## tetragonal MoWO$_6$ (space group #99)
DFT-PBEsol results
formation enthalpy: -2.1 eV atom⁻¹

## BN (space group Fmm2)
DFT (LDA) results
calculated E$_{gap}$: 3.2 eV
measured: BN (phase not stated): band gap = 5.9 eV (298 K)

## tetragonal Hf$_5$CN$_4$ (space group #87), neutral Hf vacancy defect (next to 2 C and 4 N), 30-atom host supercell, chemical potentials taken from the elemental phases
DFT (LDA) results
remark: doubtful: it includes the strain energy of another functional's geometry
formation enthalpy: 4.3 eV

## alpha-HgI2 (space group P42/nmc)
HSE06@PBE results
calculated E$_{gap}$: 2.1 eV
measured: band gap = 2.14 eV (red, polycrystal, 298 K, reflection)

## OsSbS (space group P21/c), (001) surface, 8.7 Å film
DFT-PBEsol results
average nearest-neighbor distance: 2.367 Å
film thickness t from the outermost nuclear positions: 6.946 Å
smallest interatomic separation: 2.240 Å

## δ-WN (space group P-6m2)
DFT-PBEsol results
formation enthalpy: -0.3 eV atom⁻¹
measured: formation enthalpy = -24.5 kJ/mol (δ, WC-type, 298 K)

## trigonal Ge$_7$Si (space group #156), neutral Ge vacancy defect (site 2 of 7), simulation box of 32 atoms
DFT-HSE06 results
remark: doubtful: the moment doesn't fit the electron count, so bands are partly filled on this k-mesh
calculated HOMO-LUMO gap: 0.000 eV
total magnetization of the cell: 1 μ_B
largest on-site spin moment: 0.159 μ_B

## orthorhombic ZrTiSi$_4$ (space group #38), (010) facet, film thickness 3.6 Å
DFT (LDA) results
electron work function: 4.6 eV

## rhombohedral Hf$_3$Zr$_2$C$_5$ (space group #166), N-for-C substitution (next to 6 Zr), with 6.67% nitrogen
DFT-PBEsol results
a-axis length: 3.271 Å
unit-cell parameter c: 40.04 Å
doped-site bond distance d$_{avg}$, averaged over the 6 nearest neighbours: 2.322 Å
volumetric strain based on volume per atom: -0.448 %

## monoclinic Si$_4$C$_3$Ge (space group #8)
DFT-PBEsol results
DOS within ~0.2 eV of E$_F$: 0.150 states/eV per atom

## orthorhombic In$_3$GaP$_4$ (space group #25), Pb-for-In substitution (site 2 of 2), +1.5% biaxial strain in the (001) plane, 1/12 doping
PET-OMat-S (machine-learned potential) results
energy of substitution: 1.3 eV

## orthorhombic In$_2$AlPAs$_2$ (space group #44), (010) facet, film thickness 18.7 Å
BLYP results
VBM depth below vacuum: 4.7 eV

## Sc$_2$PtZn, (110)-oriented film, thickness ≈ 9 Å
DFT-PBE results
electron work function: 3.1 eV

## monoclinic SnPtS$_4$ (space group #10), two-dimensional (2D) nanosheet, thickness 1 layer
HSE06@PBE results
VBM depth below vacuum: 6.7 eV

## orthorhombic SnGe (space group #51), (001) facet, 12.5-Å-thick slab passivated with hydrogen
DFT-r2SCAN results
remark: doubtful: so small a gap may close between the k-points
calculated E$_{gap}$: 0.0 eV

## SnSiGe2 (space group R3m), B substituting for Si, 14.3% B
DFT-PBE results
DOS within ~0.4 eV of E$_F$: 0.124 states/eV per atom

## SnGe7Si4 (space group P3m1), neutral Ge-on-Si antisite (site 1 of 4), 36-atom cell
DFT-PBEsol results
average outward displacement of the defect's nearest neighbors: 0.042 Å
largest displacement of a host atom: 0.043 Å

## rhombohedral NbS$_2$ (space group #166), two-dimensional (2D) nanosheet, 3-layer
PBE+D3(BJ) results
average nearest-neighbor distance: 2.468 Å
vertical height h between the lowest and highest atoms: 15.02 Å
mean layer spacing: 5.954 Å

## InSb
DFT-PBE results
atomic volume: 37 A^3/atom
measured: volume = 34.12 Å³/atom (diffraction)

## trigonal InAlNSb (space group #156)
DFT-PBE results
remark: doubtful
average band velocity magnitude at E$_F$: 3.994 10⁵ m/s

## tetragonal Cu$_4$BN$_2$Cl (space group #123), neutral Cl-on-N antisite defect, 32-atom host supercell, chemical potentials taken from the elemental phases
PET-OMat-S (machine-learned potential) results
formation enthalpy: 2.0 eV

## Sr2AgO4 (space group I4/mmm), (001) surface, 18.7 Å film
vdW-DF results
remark: doubtful
specific surface energy: 0.8 J/m^2

## monoclinic PtNiGeSi (space group #6), neutral Ge vacancy defect (8-fold site), 32-atom host supercell, chemical potentials taken from the elemental phases
DFT-PBE results
formation enthalpy: 1.2 eV

## hexagonal CoAg (space group #187)
DFT-PBEsol results
lowest optical-branch frequency at the BZ center (negative for an imaginary mode): 99.70 1/cm

## GeSiO4 (space group Pc), (010) surface, 7.1 Å film
DFT-PBEsol results
electron affinity χ: 4.9 eV

## rhombohedral YSc$_4$N$_5$ (space group #166), neutral N vacancy defect (site 2 of 3), 30-atom host supercell, chemical potentials taken from the elemental phases
MACE-MPA-0 (machine-learned potential) results
formation enthalpy: 3.0 eV

## Cd2ZnTe3 (space group Imm2)
DFT-PBEsol results
formation enthalpy: -0.4 eV atom⁻¹

## CdZn5Te2SSe3 (space group Cm)
DFT (LDA) results
atomic volume: 24 A^3/atom

## rhombohedral Sb (space group #166), As substitutional, 1 out of 32
DFT-PBEsol results
remark: doubtful
DOS within ~0.4 eV of E$_F$: 0.170 states/eV per atom

## TaNbP2 (space group Pc)
DFT-r2SCAN results
highest phonon frequency at q = 0 for the cell used in the calculation: 402.5 1/cm
energy of mixing ΔE$_{mix}$ (reference states: NbP and TaP, both in space group I41md): -1.175 meV atom⁻¹

## O'3-NaNiO$_2$ (space group #12), (100) facet, film thickness 5.0 Å
DFT-PBEsol results
electron affinity χ: 6.2 eV

## rhombohedral PbCdTe$_2$ (space group #160), two-dimensional (2D) nanosheet, 2-layer
PET-OMat-S+D3(BJ) (machine-learned potential) results
cleavage energy: 0.3 J/m^2